DFT results

Crystal; Space group; System; Method; Remark; Result; measured
Sr₂CuS₃; Immm; -; DFT (r2SCAN); -; density of states within about 0.2 eV of the Fermi level 0.112 states/eV per atom; -
TaNiGa; F-43m; -; hybrid DFT (HSE06); -; calculated band gap 0.46 eV; -
CoGa₂Se₄; I-42m; +0.75% biaxial strain in the (001) plane; HISS; -; magnetic moment 0.00 μB per atom; -
layered LiCoO2; R-3m; -; DFT (r2SCAN); -; "mean lattice thermal conductivity at 300 K 31.54 W/(m K); lattice thermal conductivity across the c axis at 300 K 42.88 W/(m K); lattice thermal conductivity along the c axis at 300 K 8.846 W/(m K); mean lattice thermal conductivity at 300 K with a single isotope of each element 32.22 W/(m K)"; thermal conductivity = 4 W/(m K) (polycrystal, 280 K, steady-state)
In2Ti2O7; C2/m; -1% biaxial strain in the (001) plane; CAM-B3LYP+SOC; -; volume 13.5 Å³ per atom; -
WPtHg; P4/nmm; on the lattice of WPtAg; vdW-DF3-opt1; -; density of states within about 0.2 eV of the Fermi level 0.490 states/eV per atom; -
PbCl₄; I-42m; at 6 GPa; PBEsol+D3(BJ); -; calculated smallest direct gap 0.799 eV; -
Pt3TeSe5; P3m1; -; BEEF-vdW; -; formation energy -0.33 eV per atom; -
MgSnN2; I41/amd; -; SG4; without LO-TO splitting; highest zone-center phonon 581 cm⁻¹; -
TiGaSi; Cmcm; -0.8% uniaxial strain along [010]; hybrid DFT (HSE06); without LO-TO splitting; highest zone-center phonon 401 cm⁻¹; -
NbPtAl₂; P4/mmm; +1.5% uniaxial strain along [001]; HISS; -; volume 15.4 Å³ per atom; -
GaAl₂Sb₃; P3m1; at 2 GPa; GW (G0W0@PBE); -; calculated smallest direct gap 1.145 eV; -
NaLiCdTiO₄; I-4; +1.5% biaxial strain in the (001) plane; DFT (PBEsol); -; "energy relative to the unstrained cell 0.794 meV/atom; mean in-plane stress, positive in tension 0.630 GPa"; -
Pt4AgTiCu4; Pmmm; at 20 GPa; OFR2; -; calculated band gap 0.00 eV; -
ordered Ba₀.₅Ca₀.₅; Cmmm; on the lattice of BaSr; hybrid DFT (HSE06); -; calculated band gap 0.00 eV; -
Ru2PtAl3; Cmmm; -; hybrid DFT (HSE06); -; elastic Debye temperature 504.3 K; -